Calculated properties

C15 ZrFe2 in Fd-3m / EAM (force field) (remark: without LO-TO splitting) / highest Γ-point phonon frequency 399 cm-1
cubic Laves phase YIr2, (001) plane strained biaxially by -0.5% / MACE-MPA-0 (machine-learned potential) (remark: without LO-TO splitting) / highest Γ-point phonon frequency 222 cm-1
WC-type VN, +3% [1-100] uniaxial strain / SevenNet-l3i5 (machine-learned potential) (remark: without LO-TO splitting) / highest Γ-point phonon frequency 458 cm-1
YGa3 in Pm-3m / DFT-PBEsol (remark: without LO-TO splitting) / highest Γ-point phonon frequency 212 cm-1
ordered HgS0.5Se0.5 in P3m1 / PET-OMAD-S (machine-learned potential) (remark: without LO-TO splitting) / highest Γ-point phonon frequency 242 cm-1
TaMoC2 in P4/mmm / SevenNet-0 (machine-learned potential) (remark: without LO-TO splitting) / highest Γ-point phonon frequency 432 cm-1
ZnTe / DFT-PBE (remark: without LO-TO splitting) / highest Γ-point phonon frequency 168 cm-1 [observed: highest zone-centre phonon = 177 cm⁻¹ (zinc blende, single crystal, 300 K, off-resonance Raman)]
Sb2Te3, 2D sheet, strained +1.5% along both in-plane axes / DFT-PBE (remark: without LO-TO splitting) / highest Γ-point phonon frequency 164 cm-1
tetragonal HfO2, uniaxially strained by +2% along [001], zero transverse strain / DFT-PBE (remark: without LO-TO splitting) / highest Γ-point phonon frequency 656 cm-1 [observed: unstrained HfO2 (P21/c): highest zone-centre phonon = 773 cm⁻¹ (Raman scattering)]
PbSnCl4 in R-3m / rev-vdW-DF2 (remark: without LO-TO splitting) / highest Γ-point phonon frequency 197 cm-1
ZnGeN2 in R3m, (0001) plane strained biaxially by +1.6% / PW91 (remark: without LO-TO splitting) / highest Γ-point phonon frequency 716 cm-1 [observed: unstrained ZnGeN2 (Pna21): highest zone-centre phonon = 785.9 cm⁻¹ (single crystal, polarized micro-Raman)]
LiInS2 in P3m1 / DFT-PBEsol (remark: without LO-TO splitting) / highest Γ-point phonon frequency 421 cm-1 [observed: LiInS2 (Pna21): highest zone-centre phonon = 400 cm⁻¹ (at room temperature, by infrared reflectivity, on a single crystal)]